[hybrid DFT (HSE06)] tetragonal Cu2BeGeS4 (I-42m): calculated minimum direct band gap = 1.62 eV, bandgap calculated with spin–orbit coupling (SOC) = 1.53 eV
[hybrid DFT (HSE06)] monoclinic BiRuSe (P21/c): calculated minimum direct band gap = 1.04 eV, bandgap calculated with spin–orbit coupling (SOC) = 0.83 eV
[hybrid DFT (HSE06)] KBa2As5 (Cmc21): calculated minimum direct band gap = 1.16 eV, bandgap calculated with spin–orbit coupling (SOC) = 0.73 eV
[r2SCAN+rVV10] Cu2CdSiTe2Se2 (Fmm2): calculated minimum direct band gap = 0.58 eV
[r2SCANh] cubic Ba2FeNbO6 (Fm-3m): calculated minimum direct band gap = 2.98 eV, mass per unit volume = 6.51 g/cc, energy relative to competing phases = -32 meV/atom
[hybrid DFT (HSE06)] calcite-type SrCO3 (R-3c): calculated minimum direct band gap = 6.64 eV, bandgap calculated with spin–orbit coupling (SOC) = 6.50 eV, mass per unit volume = 3.38 g/cc, energy relative to competing phases = 29 meV/atom; vs observed: SrCO3 (Pnma): density 3.7 g/cm³ (288 to 298 K)
[hybrid DFT (HSE06)] orthorhombic ZnSiAsP (I212121): calculated minimum direct band gap = 1.85 eV, bandgap calculated with spin–orbit coupling (SOC) = 1.75 eV
[hybrid DFT (HSE06)] orthorhombic Al5Sb3Te3 (Pmm2): calculated minimum direct band gap = 1.57 eV
[hybrid DFT (HSE06)] Ba2Cu2ZrSe5 (C2/m): calculated minimum direct band gap = 0.91 eV, bandgap calculated with spin–orbit coupling (SOC) = 0.61 eV
[hybrid DFT (HSE06)] LaB3O6 (C2/c): calculated minimum direct band gap = 7.34 eV, mass per unit volume = 4.20 g/cc, energy relative to competing phases = 8 meV/atom; vs observed: density 4.219 g/cm³ (single crystal, calculated from X-ray cell)
[r2SCAN+rVV10] tetragonal CaGaAlSe4 (P4/nbm): calculated minimum direct band gap = 2.90 eV
[r2SCANh] monoclinic GeSi2S6 (C2/c): calculated minimum direct band gap = 2.72 eV, bandgap calculated with spin–orbit coupling (SOC) = 2.72 eV, mass per unit volume = 2.60 g/cc, energy relative to competing phases = 68 meV/atom
[hybrid DFT (HSE06)] monoclinic KPrMo2O8 (C2/c) (remark: 4f levels left out): calculated minimum direct band gap = 5.01 eV, bandgap calculated with spin–orbit coupling (SOC) = 4.89 eV
[hybrid DFT (HSE06)] monoclinic InNbO4 (C2/m): calculated minimum direct band gap = 5.38 eV
[hybrid DFT (HSE06)] monoclinic Cu2HgSnTe3S (Cm): calculated minimum direct band gap = 0.40 eV, bandgap calculated with spin–orbit coupling (SOC) = 0.22 eV
[hybrid DFT (HSE06)] YTa3N6 (P21/m): calculated minimum direct band gap = 0.97 eV, bandgap calculated with spin–orbit coupling (SOC) = 0.97 eV
[hybrid DFT (HSE06)] triclinic CrIrSb4C6O6F26 (P1): calculated minimum direct band gap = 4.33 eV
[hybrid DFT (HSE06)] monoclinic BaBi2O4 (C2/m): calculated minimum direct band gap = 4.05 eV, bandgap calculated with spin–orbit coupling (SOC) = 3.91 eV, mass per unit volume = 6.49 g/cc, energy relative to competing phases = -35 meV/atom
[hybrid DFT (HSE06)] orthorhombic RaErAuTe3 (Cmcm) (remark: 4f levels left out): calculated minimum direct band gap = 1.53 eV
[hybrid DFT (HSE06)] rhombohedral CaBi2Se4 (R-3m): calculated minimum direct band gap = 1.81 eV, bandgap calculated with spin–orbit coupling (SOC) = 1.06 eV, mass per unit volume = 6.04 g/cc, energy relative to competing phases = 16 meV/atom
[DFT (r2SCAN)] monoclinic Cu2SiS3 (Cc): calculated minimum direct band gap = 1.62 eV; vs observed: band gap 2.56 eV (powder)
[HSEsol] Hg3ZnTe4 (I-42m): calculated minimum direct band gap = 0.43 eV, bandgap calculated with spin–orbit coupling (SOC) = 0.13 eV, mass per unit volume = 7.56 g/cc, energy relative to competing phases = 4 meV/atom
[hybrid DFT (HSE06)] Ga4AsP3 (P-43m): calculated minimum direct band gap = 1.95 eV, mass per unit volume = 4.42 g/cc, energy relative to competing phases = 8 meV/atom
[hybrid DFT (HSE06)] tetragonal RaAg2GeS4 (I-42m): calculated minimum direct band gap = 2.38 eV